DFT results

Within DFT-PBE, KNaTe (001) (space group Pnma) (d$_{slab}$ = 4.7 Å) is found to have an ionisation energy of 3.18 eV.

Within DFT (LDA), the (11-20) surface of HfOTe (space group P3m1) (8.8 Å film) is found to have an ionisation energy of 5.74 eV.

GeO$_{4}$Si (100) (space group P$\bar{4}$2$_{1}$m) (d$_{slab}$ = 8.6 Å) was studied in DFT-PBE, where its ionisation energy equals 8.19 eV.

Within HSE06@PBE, a sheet of Bi2BrI2Cl3 (remark: doubtful) is found to have an ionisation energy of 7.65 eV.

A 2D form of O$_{4}$Pb$_{3}$Sn (space group I4mm) (2 ML) was studied in rVV10 (remark: doubtful), where its ionisation energy equals 3.77 eV.

Within DFT-r2SCAN, BInP$_{2}$ (11$\bar{2}$0) (space group R3m) (d$_{slab}$ = 5.4 Å) is found to have an ionisation energy of 4.29 eV.

Within DFT-PBE, the (100) surface of HInO2 (space group Pmn21) (10.0 Å film) is found to have an ionisation energy of 6.49 eV.

Within DFT (LDA), Ag$_{4}$O$_{4}$W (001) (space group I4/mmm) (d$_{slab}$ = 9.7 Å) is found to have an ionisation energy of 5.59 eV.

Within DFT-r2SCAN, the (010) surface of Cd5HgS6 (space group Cm) (6.3 Å film) is found to have an ionisation energy of 5.98 eV.

zinc blende GaSb (110) (space group F$\bar{4}$3m) (d$_{slab}$ = 13.2 Å) was studied in PW91, where its ionisation energy equals 4.39 eV. Experimentally, the (110) surface of GaSb (F-43m) has an ionisation energy of 4.76 eV (single crystal, (110) face, photoelectric threshold).

FHfN (110) (space group F$\bar{4}$3m) (d$_{slab}$ = 5.4 Å) was studied in DFT-PBEsol, where its ionisation energy equals 5.01 eV.

The (100) surface plane of cotunnite (Cl$_{2}$Pb) (space group Pnma) (d$_{slab}$ = 15.1 Å) was studied in WC, where its ionisation energy equals 5.47 eV.

Within HSE06@PBE, cotunnite-type F$_{2}$Pb (001) (d$_{slab}$ = 15.3 Å) is found to have an ionisation energy of 7.30 eV.

BiLi$_{2}$NbO$_{6}$ (11$\bar{2}$0) (space group R$\bar{3}$) (d$_{slab}$ = 5.3 Å) was studied in HSE06@PBE, where its ionisation energy equals 8.00 eV.

In2GaAlP4(11-20) (space group P3m1, no. 156) (10.1 Å film) was studied in HSE06@PBE, where its ionisation energy equals 5.80 eV.

A 2D form of S$_{2}$W (space group P6$_{3}$/mmc) (3 ML) was studied in PBE+D3(BJ), where its ionisation energy equals 5.12 eV. Measurements on S2W (R3m) find an ionisation energy of 5.74 eV (film, 1 layer).

The (100) surface of In3PAsSb (space group Imm2) (6.5 Å film) was studied in DFT-HSE06, where its ionisation energy equals 5.06 eV.

Within DFT (LDA), tetragonal rutile O$_{2}$Sn (100) (d$_{slab}$ = 7.2 Å) is found to have an ionisation energy of 8.37 eV. Measurements on O2Sn (P42/mnm) find an ionisation energy of 7.9 eV (valence band maximum relative to vacuum).

The (010) surface of CdZnSSe (space group Pmc21) (7.0 Å film) was studied in DFT-r2SCAN, where its ionisation energy equals 5.98 eV.

The (11-20) surface of In2AlP2As (space group P3m1) (6.2 Å film) was studied in HSE06@PBE, where its ionisation energy equals 5.74 eV.

Within HSE06@PBE, AlLiO$_{2}$ (001) (space group P4$_{1}$2$_{1}$2) (d$_{slab}$ = 4.7 Å) is found to have an ionisation energy of 7.36 eV.

rutile-type F$_{2}$Zn (110) (d$_{slab}$ = 13.6 Å) was studied in PBE0@PBE, where its ionisation energy equals 10.67 eV.

Within HSE06@PBE, a (100) film of InGa2P2As (about 8 Å thick (on the ordered crystal's own axes), with N for the outermost As) is found to have an ionisation energy of 5.65 eV.

Within DFT-r2SCAN, a 2D form of Sb$_{2}$Te$_{3}$ (space group R$\bar{3}$m) (2 ML) is found to have an ionisation energy of 4.70 eV.